Computed values

Task: estimate the PBEsol result for a calcium substitutional on nickel (CaNi) in NiO (R3̄m) (1 in 14).
Answer: unit-cell edge length a 2.946 Å, unit cell dimension c 7.188 Å, mean distance between the dopant and its 6 nearest neighbours 2.238 Å and atomic volume change ΔΩ/Ω_0 2.982 %

Q: What does PBEsol give for a selenium substitutional on phosphorus (SeP) in NpP (Fm3̄m) (25% Se)?
A: The unit-cell edge length a is 5.569 Å, the mean distance between the dopant and its 6 nearest neighbours is 2.784 Å and the atomic volume change ΔΩ/Ω_0 is 2.566 %.

Task: estimate the PBEsol result for Mg₃Nb₂O₇F (Cm) (middle pair).
Answer: unit-cell edge length a 12.30 Å, b-axis length 5.900 Å, unit cell dimension c 10.34 Å and minimum distance between the two fluorine atoms 4.488 Å

Q: What does PBEsol give for Ba₆CaMg (I4/mmm)?
A: The unit-cell edge length a is 6.350 Å, the unit cell dimension c is 20.22 Å, the ρ_calc is 3.618 g/cm^3, the average nearest-neighbour interatomic distance is 3.938 Å and the separation of the closest pair of atoms is 3.823 Å.

Task: estimate the r2SCAN result for Sc3Zn2Ga (P4/mmm).
Answer: unit-cell edge length a 3.335 Å, unit cell dimension c 9.982 Å, ρ_calc 5.016 g/cm^3, average nearest-neighbour interatomic distance 2.881 Å and separation of the closest pair of atoms 2.868 Å

Task: estimate the r2SCAN result for Ti₃Fe₈Al (P3m1) (remark: doubtful).
Answer: unit-cell edge length a 4.815 Å and unit cell dimension c 7.821 Å

Task: estimate the r2SCAN result for Hf substituting for Sn in Ba3Sn2O7 (I4/mmm) (1 in 4).
Answer: unit-cell edge length a 4.152 Å, unit cell dimension c 21.64 Å, mean distance between the dopant and its 6 nearest neighbours 2.083 Å and atomic volume change ΔΩ/Ω_0 0.547 %

Q: What does r2SCAN give for BaLaO₂I (I4mm)?
A: The unit-cell edge length a is 4.275 Å, the unit cell dimension c is 14.24 Å, the ρ_calc is 5.552 g/cm^3, the average nearest-neighbour interatomic distance is 2.683 Å and the average distance between La and its 4 nearest neighbours is 2.336 Å.

Q: What does r2SCAN give for Ag substituting for V in C15 TaV2 (Fd-3m) (1 in 16)?
A: The unit-cell edge length a is 7.127 Å, the mean distance between the dopant and its 6 nearest neighbours is 2.592 Å and the atomic volume change ΔΩ/Ω_0 is 1.032 %.

Q: What does r2SCAN give for a mercury substitutional on indium (HgIn) in TlSe-type KInS₂ (1 in 8)?
A: The unit-cell edge length a is 7.776 Å, the unit cell dimension c is 6.781 Å, the mean distance between the dopant and its 4 nearest neighbours is 2.577 Å and the atomic volume change ΔΩ/Ω_0 is 0.023 %.

Task: estimate the PBEsol result for Cu₂CoPbSe₄ (Fmm2).
Answer: unit-cell edge length a 8.120 Å, b-axis length 8.131 Å, unit cell dimension c 10.88 Å, ρ_calc 6.557 g/cm^3, average nearest-neighbour interatomic distance 2.374 Å and average distance between Co and its 4 nearest neighbours 2.288 Å

Task: estimate the r2SCAN result for a zinc substitutional on indium (ZnIn) (site 1 of 2) in Ca₂In₃ (Fdd2) (1 in 18).
Answer: unit-cell edge length a 10.94 Å, b-axis length 16.00 Å, unit cell dimension c 6.411 Å, mean distance between the dopant and its 10 nearest neighbours 3.237 Å and atomic volume change ΔΩ/Ω_0 -0.910 %

Task: estimate the r2SCAN result for a titanium substitutional on cadmium (TiCd) in wurtzite CdS (25% Ti).
Answer: unit-cell edge length a 4.140 Å, unit cell dimension c 6.702 Å, mean distance between the dopant and its 4 nearest neighbours 2.482 Å and atomic volume change ΔΩ/Ω_0 -2.080 %

Task: estimate the r2SCAN result for YbZnSn (P6₃mc).
Answer: unit-cell edge length a 4.625 Å, unit cell dimension c 7.371 Å, ρ_calc 8.688 g/cm^3, average nearest-neighbour interatomic distance 2.834 Å and separation of the closest pair of atoms 2.747 Å
Measurements on YbZnSn (P63mc) find a = 4.647, c = 7.477 Å (X-ray diffraction).

Task: estimate the PBEsol result for Rh substituting for Fe in hcp Fe (P63/mmc) (1 in 36) (remark: doubtful).
Answer: unit-cell edge length a 2.439 Å, unit cell dimension c 3.867 Å, mean distance between the dopant and its 12 nearest neighbours 2.455 Å and atomic volume change ΔΩ/Ω_0 1.555 %

Q: What does r2SCAN give for Hf substituting for Y in ThSi2-type YSi2 (I41/amd) (1 in 10)?
A: The unit-cell edge length a is 3.903 Å, the unit cell dimension c is 14.88 Å, the mean distance between the dopant and its 12 nearest neighbours is 3.004 Å and the atomic volume change ΔΩ/Ω_0 is -1.459 %.

Q: What does HSE06 give for a sulfur substitutional on oxygen (S_O) (site 2 of 4) in LaVO₄ (P2₁/c) (1 in 16)?
A: The unit-cell edge length a is 6.787 Å, the b-axis length is 7.544 Å, the unit cell dimension c is 8.377 Å, the ⟨d_NN⟩ at the dopant site is 2.098 Å and the atomic volume change ΔΩ/Ω_0 is 4.281 %.

Q: What does r2SCAN give for ordered Ta₀.₀₆₂₅Nb₀.₉₃₇₅ (Cmmm)?
A: The unit-cell edge length a is 6.625 Å, the b-axis length is 9.308 Å and the unit cell dimension c is 9.339 Å.

Q: What does r2SCAN give for TaW₂Re₄ (I4mm)?
A: The unit-cell edge length a is 3.143 Å, the unit cell dimension c is 22.08 Å, the ρ_calc is 19.70 g/cm^3, the average nearest-neighbour interatomic distance is 2.696 Å and the average distance between Ta and its 8 nearest neighbours is 2.754 Å.

Task: estimate the HSE06 result for a sulfur substitutional on oxygen (SO) in Sr₃NiPbO₆ (R3̄c) (1 in 24).
Answer: unit-cell edge length a 9.803 Å, unit cell dimension c 11.43 Å, mean distance between the dopant and its 2 nearest neighbours 2.413 Å and atomic volume change ΔΩ/Ω_0 2.915 %

Q: What does r2SCAN give for an antimony substitutional on niobium (Sb_Nb) (site 1 of 2) in ZrNb₂VN₄ (Pmm2) (12.5% Sb)?
A: The unit-cell edge length a is 2.986 Å, the b-axis length is 5.544 Å, the unit cell dimension c is 5.167 Å, the mean distance between the dopant and its 6 nearest neighbours is 2.426 Å and the atomic volume change ΔΩ/Ω_0 is 1.744 %.

Task: estimate the r2SCAN result for In substituting for Ir in IrNi3 (P4/mmm) (1 in 8).
Answer: unit-cell edge length a 2.604 Å, unit cell dimension c 6.969 Å, mean distance between the dopant and its 12 nearest neighbours 2.645 Å and atomic volume change ΔΩ/Ω_0 1.188 %

Q: What does r2SCAN give for Mn substituting for Cu (site 2 of 3) in AgCu5 (Cmmm) (1 in 30)?
A: The unit-cell edge length a is 3.672 Å, the b-axis length is 11.01 Å, the unit cell dimension c is 3.724 Å, the mean distance between the dopant and its 12 nearest neighbours is 2.623 Å and the atomic volume change ΔΩ/Ω_0 is 0.814 %.

Q: What does r2SCAN give for a germanium substitutional on gallium (GeGa) in Zr₆FeGa₂ (P6̄2m) (1 in 6)?
A: The unit-cell edge length a is 7.817 Å, the unit cell dimension c is 3.358 Å, the mean distance between the dopant and its 11 nearest neighbours is 3.019 Å and the atomic volume change ΔΩ/Ω_0 is -0.173 %.

Q: What does HSE06 give for an arsenic substitutional on germanium (AsGe) in Zr₃GeO₈ (I4̄2m) (1 in 4)?
A: The unit-cell edge length a is 5.012 Å, the unit cell dimension c is 10.46 Å, the mean distance between the dopant and its 4 nearest neighbours is 1.848 Å and the atomic volume change ΔΩ/Ω_0 is 0.546 %.

Q: What does r2SCAN give for a platinum substitutional on rhodium (PtRh) (next to 10 Ir and 2 Rh) in Ir₅Rh₃ (Cmmm) (1 in 12)?
A: The unit-cell edge length a is 7.658 Å, the b-axis length is 7.670 Å, the unit cell dimension c is 3.829 Å, the mean distance between the dopant and its 12 nearest neighbours is 2.727 Å and the atomic volume change ΔΩ/Ω_0 is 0.347 %.

Q: What does r2SCAN give for a copper substitutional on lithium (CuLi) in LiInW₂O₈ (C2/c) (1 in 4)?
A: The unit-cell edge length a is 9.591 Å, the b-axis length is 11.66 Å, the unit cell dimension c is 4.952 Å, the mean distance between the dopant and its 4 nearest neighbours is 2.080 Å and the atomic volume change ΔΩ/Ω_0 is 0.060 %.

Task: estimate the r2SCAN result for Hf substituting for Nb (site 2 of 7) in Ti3Nb13 (Amm2) (3.85% Hf).
Answer: unit-cell edge length a 6.623 Å, b-axis length 9.292 Å, unit cell dimension c 9.350 Å, mean distance between the dopant and its 8 nearest neighbours 2.934 Å and atomic volume change ΔΩ/Ω_0 0.831 %

Q: What does r2SCAN give for a manganese substitutional on titanium (MnTi) (next to 4 Pd and 4 Ti) in Ti₂PdZn (F4̄3m) (1 in 16)?
A: The unit-cell edge length a is 6.254 Å, the mean distance between the dopant and its 8 nearest neighbours is 2.679 Å and the atomic volume change ΔΩ/Ω_0 is -0.363 %.

Task: estimate the HSE06 result for a tellurium substitutional on sulfur (TeS) in RbTlS (P3m1) (1 in 9).
Answer: unit-cell edge length a 4.421 Å, unit cell dimension c 6.379 Å, mean distance between the dopant and its 6 nearest neighbours 3.438 Å and atomic volume change ΔΩ/Ω_0 1.626 %

Q: What does r2SCAN give for CrAu₁₂In₃ (P4/mmm)?
A: The unit-cell edge length a is 4.187 Å and the unit cell dimension c is 16.48 Å.

Q: What does r2SCAN+D3(BJ) give for a phosphorus substitutional on sulfur (PS) (next to 3 Ta) in Ta₂Sn₃S₂Se₈ (P3m1) (1 in 6)?
A: The unit-cell edge length a is 3.671 Å, the unit cell dimension c is 30.88 Å, the mean distance between the dopant and its 3 nearest neighbours is 2.446 Å and the atomic volume change ΔΩ/Ω_0 is 0.177 %.